{"compound": "InGa3Te4", "space_group": "P3m1", "system": "+1% uniaxial strain along [1-100]", "method": "PBE+D3(BJ)", "remark": "doubtful: the gap is so narrow that the bands may be crossed or inverted", "theoretical minimum vertical band gap [eV]": 0.188}
{"compound": "α-WO3", "space_group": "P4/nmm, no. 129", "measured": "a = 5.25, c = 3.915 Å (α (tetragonal), phase stable 720 to 900 C); WO3 (P21/c): density 7.16 g/cm³", "method": "PBE", "crystal density [g/cc]": 6.712, "average nearest-neighbor distance [Å]": 1.841, "length of lattice vector a [Å]": 5.366, "unit cell dimension c [Å]": 3.984}
{"compound": "rutile MgF2", "space_group": "P42/mnm", "system": "+1.6% biaxial strain in the (001) plane", "measured": "unstrained MgF2 (rutile, P42/mnm): electronic permittivity 1.9", "method": "PBE+D3", "average high-frequency dielectric constant": 1.997}
{"compound": "Mg2SnSe3", "space_group": "Immm, no. 71", "method": "PBE+D3(BJ)", "V/N [Å³ per atom]": 23}
{"compound": "TiS", "space_group": "P63/mmc", "system": "+3% uniaxial strain along [11-20]", "method": "PBE", "remark": "doubtful: the average over energy may be far from the value at the Fermi level itself, and can even change the other way", "density of states within about 0.2 eV of the Fermi energy [states/eV per atom]": 0.625}
{"compound": "Zr2Ni", "space_group": "I4/mcm, no. 140", "system": "under biaxial strain of +2.4% in the (001) plane, other dimensions fixed", "method": "LDA", "density of states within about 0.2 eV of the Fermi energy [states/eV per atom]": 1.067, "E(ε) − E(0) [meV/atom]": 19.11, "average in-plane stress (tensile positive) [GPa]": 7.005}
{"compound": "γ''-NbNi3", "space_group": "I4/mmm", "method": "WC", "theoretical bandgap [eV]": 0.0}
{"compound": "HfZrN2", "space_group": "Pmmn, no. 59", "method": "PBE", "density of states within about 0.4 eV of the Fermi energy [states/eV per atom]": 0.263, "total energy with respect to the P-6m2-ordered phase [meV/atom]": -0.964}
{"compound": "Sn3SSe5", "space_group": "P3m1, no. 156", "system": "under uniaxial strain of -3% in the [0001] direction", "method": "PBE+D3(BJ)", "length of lattice vector a [Å]": 3.824, "unit cell dimension c [Å]": 17.36, "crystal density [g/cc]": 5.915, "average nearest-neighbor distance [Å]": 2.699, "shortest bond length from Se to its first coordination sphere [Å]": 2.715, "longest Se–X distance (X = first-shell neighbor) [Å]": 2.722}
{"compound": "SiSbAsO7", "space_group": "P63", "system": "+1.6% biaxial strain in the (11-20) plane", "method": "PBE", "CBM effective mass [mₑ]": 0.50}
{"compound": "Re2O4Cl5", "space_group": "P1", "method": "rev-vdW-DF2", "remark": "doubtful", "CBM effective mass [mₑ]": 4.26}
{"compound": "Ga3AlN4", "space_group": "R-3m, no. 166", "method": "r2SCAN", "V/N [Å³ per atom]": 9}
{"compound": "LaAgO2", "space_group": "R-3m, no. 166", "system": "at 10 GPa", "method": "GW (G0W0 from PBE)", "theoretical bandgap [eV]": 3.7}
{"compound": "SiZrO4", "space_group": "I-4m2", "system": "-1.2% biaxial strain in the (001) plane", "measured": "unstrained SiZrO4 (I41/amd): volume 10.93 Å³/atom (diffraction)", "method": "PBE", "V/N [Å³ per atom]": 12}
{"compound": "RhCu", "space_group": "Pmma, no. 51", "method": "r2SCAN", "density of states within about 0.2 eV of the Fermi energy [states/eV per atom]": 0.861, "avg. Fermi velocity vF [10⁵ m/s]": 3.553, "spin polarisation near the Fermi level [%]": -45.43, "maximum site-projected spin moment [μ_B]": 0.869}
{"compound": "MnPt3", "space_group": "P4/mmm, no. 123", "measured": "MnPt3 (Pm-3m): volume 14.80 Å³/atom (diffraction)", "method": "AM05", "remark": "not the ground state", "V/N [Å³ per atom]": 14}
{"compound": "MnIrNiIn", "space_group": "F-43m, no. 216", "method": "PET-OMat-S (machine-learned potential)", "second-order elastic constant C11 [GPa]": 155.8, "second-order elastic constant C12 [GPa]": 164.7, "second-order elastic constant C44 [GPa]": 81.30}
{"compound": "Y2Sc4InN7", "space_group": "Cm, no. 8", "method": "PET-OMAD-S (machine-learned potential)", "remark": "without LO-TO splitting", "top zone-centre optical mode [cm⁻¹]": 616}
{"compound": "ScInAl2As4", "space_group": "P3m1, no. 156", "system": "+0.75% (0001) biaxial strain", "method": "PET-OMAD-S (machine-learned potential)", "V/N [Å³ per atom]": 26}
{"compound": "MgV2Nb2O9", "space_group": "Cmc2_1, no. 36", "method": "PBE+U", "length of lattice vector a [Å]": 23.26, "b [Å]": 5.086, "unit cell dimension c [Å]": 5.338}
{"compound": "D022-TiGa3", "space_group": "I4/mmm", "method": "PBE", "density of states within about 0.2 eV of the Fermi energy [states/eV per atom]": 0.375, "avg. Fermi velocity vF [10⁵ m/s]": 5.392}
{"compound": "TaMoS4", "space_group": "P-6m2, no. 187", "system": "-1.2% (0001) biaxial strain", "method": "vdW-DF-cx", "density of states within about 0.2 eV of the Fermi energy [states/eV per atom]": 0.389}
{"compound": "MnBi2P2I2", "space_group": "R-3m", "system": "-1% biaxial strain in the (0001) plane", "method": "rev-vdW-DF2", "magnetic moment [μB per atom]": 0.7}
{"compound": "CoNi2Cu", "space_group": "R3m, no. 160", "system": "ε = +2.4% along [11-20], all other strain components zero", "method": "PBEsol", "density of states within about 0.2 eV of the Fermi energy [states/eV per atom]": 1.127, "avg. Fermi velocity vF [10⁵ m/s]": 2.755, "spin polarisation near the Fermi level [%]": -67.61, "maximum site-projected spin moment [μ_B]": 1.666}
{"compound": "VZn3", "space_group": "Pm-3m", "system": "-4.5% biaxial strain in the (001) plane", "method": "r2SCAN", "lowest ω_opt(Γ) (< 0 if imaginary) [cm⁻¹]": 159.5}
{"compound": "Sc3InN4", "space_group": "C2/m, no. 12", "system": "-0.8% (100) biaxial strain", "method": "PBE", "length of lattice vector a [Å]": 10.72, "b [Å]": 3.213, "unit cell dimension c [Å]": 5.547, "crystal density [g/cc]": 5.392, "average nearest-neighbor distance [Å]": 2.235, "shortest bond length from In to its first coordination sphere [Å]": 2.328}
{"compound": "TaNbO5", "space_group": "Pm, no. 6", "method": "r2SCAN", "theoretical bandgap [eV]": 2.5}
{"compound": "BeLa3PS4", "space_group": "P-43m", "system": "+3.6% biaxial strain in the (111) plane, other dimensions held", "method": "AM05", "theoretical minimum vertical band gap [eV]": 1.589}
{"compound": "CdCl2-type CoCl2", "system": "under uniaxial strain of +1.6% in the [11-20] direction", "measured": "unstrained CoCl2 (R-3m): volume 21.09 Å³/atom (diffraction)", "method": "vdW-DF-C09", "V/N [Å³ per atom]": 18}
{"compound": "CdInAlO4", "space_group": "Imma", "system": "+4.5% biaxial strain in the (001) plane", "method": "HSE06@PBE", "theoretical minimum vertical band gap [eV]": 2.574}
{"compound": "Al3P2As", "space_group": "P3m1, no. 156", "method": "PBE", "ΔEf [eV per atom]": -0.6}
{"compound": "Li2Al2SiGe3O12", "space_group": "P1", "system": "+0.8% uniaxial strain along [100]", "method": "PBE", "longest Ge–X distance (X = first-shell neighbor) [Å]": 1.791, "average transverse strain [%]": -0.249}